DFT results

A neutral Ni-on-Zr antisite defect (Ni_Zr) in ZrNbNiP (zirconium niobium nickel phosphide) in #11 (32-atom cell) was studied in r2SCAN, where its DOS within ~0.4 eV of EF equals 0.678 states/eV per atom.

Within HSE06, an atomically thin sheet of InCrS3 (indium chromium sulfide) in #36 (1 layer) is found to have a maximum site-projected spin moment of 3.011 μB.

Within TASK, the Ir-Sn compound IrSn4 in #125 is found to have a DOS within ~0.2 eV of EF of 0.278 states/eV per atom.

Al at the Ga position (Al_Ga) (site 2 of 2) in Sc9Ga3O2 (scandium gallium oxide) in #164 (1 in 6) was studied in PBEsol, where its DOS within ~0.4 eV of EF equals 0.829 states/eV per atom.

The (0 1 0) surface plane of Zr-Cu-Ga compound ZrCuGa in #62 (4.1 Å film) was studied in MACE-MPA-0 (machine-learned potential), where its surface energy γ equals 1.48 J/m².

A (001) film of Pd2Al (about 15 Å thick, with Ag for the outermost Pd) was studied in PBEsol, where its work function φ equals 4.45 eV.

Within PBEsol, Be-site Ag in orthorhombic beryllium silicon nitride in Pna2_1 (1 in 8) is found to have a net spin magnetisation per cell of 1 μB and a maximum site-projected spin moment of 0.271 μB.

Within BEEF-vdW, Sb at the Ge position (Sb_Ge) (site 3 of 5) in Ge5Si2C in #6 (1 in 20) (remark: doubtful: it includes the strain energy of another functional's geometry) is found to have a substitutional energy of 0.26 eV.

Within rev-vdW-DF2, Si substituting for C (next to 6 V) in Ta2Nb2V3C7 in R-3m (14.3% Si) is found to have a DOS within ~0.4 eV of EF of 0.570 states/eV per atom.

The (1 0 0) surface plane of FeNbGe2 (iron niobium germanide) in #129 (3.6 Å film) was studied in PET-OMat-S (machine-learned potential), where its surface energy γ equals 1.39 J/m².

Within AM05, Mg at the Ag position (Mg_Ag) (next to 10 Ag and 2 Pd) in Pd-Ag compound Pd2Ag7 in #162 (1 in 21) (remark: doubtful) is found to have a DOS within ~0.4 eV of EF of 0.383 states/eV per atom.

Pt3TeSe5 in R3 was studied in rVV10, where its DOS within ~0.2 eV of EF equals 0.286 states/eV per atom, its Voigt–Reuss–Hill shear modulus equals 29.63 GPa, its Hill Young's modulus EH equals 75.00 GPa, its C11 equals 152.7 GPa, its C12 equals 51.73 GPa and its C13 equals 34.14 GPa.

The neutral S vacancy (Vac_S) (site 2 of 8) in VW2TaS8 (vanadium tungsten tantalum sulfide) in #156 (36-atom cell) was studied in PBEsol+DMFT, where its largest screened d-shell local moment in the paramagnetic phase equals 0.589 μB and its largest instantaneous d-shell magnetic moment equals 1.880 μB.

Pb at the Sn position (Pb_Sn) in Ca5Sn2Sb (calcium tin antimonide) in #69 (1 in 8) was studied in PBEsol, where its DOS within ~0.4 eV of EF equals 0.344 states/eV per atom.

BaMgGe (barium magnesium germanide) in #198 was studied in r2SCAN+D3(BJ)-ATM, where its atomic volume equals 31.4 Å^3/atom. Measurements on BaMgGe (P4/nmm) find a volume of 28.42 Å³/atom (diffraction).

N at the O position (N_O) (site 6 of 8) in Hf2WTiO8 (hafnium tungsten titanium oxide) in #6 (1 in 16) was studied in r2SCAN, where its lattice constant a equals 4.750 Å, its lattice constant b equals 3.142 Å, its lattice parameter c equals 9.489 Å, its doped-site bond distance d_avg, averaged over the 3 nearest neighbours equals 1.995 Å and its volumetric strain based on volume per atom equals -0.003 %.

Within HSE06, a neutral As vacancy in Ba2Mn2As2O in C2/m (28-atom cell) (remark: doubtful) is found to have a net spin magnetisation per cell of 0.250 μB and a maximum site-projected spin moment of 4.376 μB.

the La-Cu compound LaCu2 in #141 was studied in SG4 (remark: doubtful: it includes the strain energy of another functional's geometry), where its ΔHf equals -0.13 eV per atom.

Within PBEsol, Si substituting for Al in B2 CoAl in Pm-3m (1 in 16) is found to have a DOS within ~0.4 eV of EF of 0.561 states/eV per atom.

Within MS-PBEl, the (0 0 1) surface plane of Pd-Au-Cu compound Pd3AuCu in #15 (8.9 Å film) is found to have a work function φ of 5.08 eV.

Within r2SCAN+rVV10, P at the Se position (P_Se) (site 3 of 3) in ZrSn2Se6 (zirconium tin selenide) in #164 (1 in 24) (remark: doubtful) is found to have a net spin magnetisation per cell of 0.995 μB.

Within r2SCAN, O at the S position (O_S) in ordered Cs1.5Rb0.5S in #115 (1 in 16) is found to have a calculated widest DOS gap near the Fermi level EF of 1.801 eV and a calculated electronic gap between occupied and empty levels of 1.801 eV.

Within MGGAC, HgCd2S2Te in #44 (remark: doubtful) is found to have a harmonic mean of the directional hole effective masses of 0.322 m_0.

Within MACE-MPA-0 (machine-learned potential), SnCd3Zn3Ge5As12 in #1 is found to have a polycrystalline shear wave velocity of 2.014 km s⁻¹ and a Debye characteristic temperature from elastic data of 228.9 K.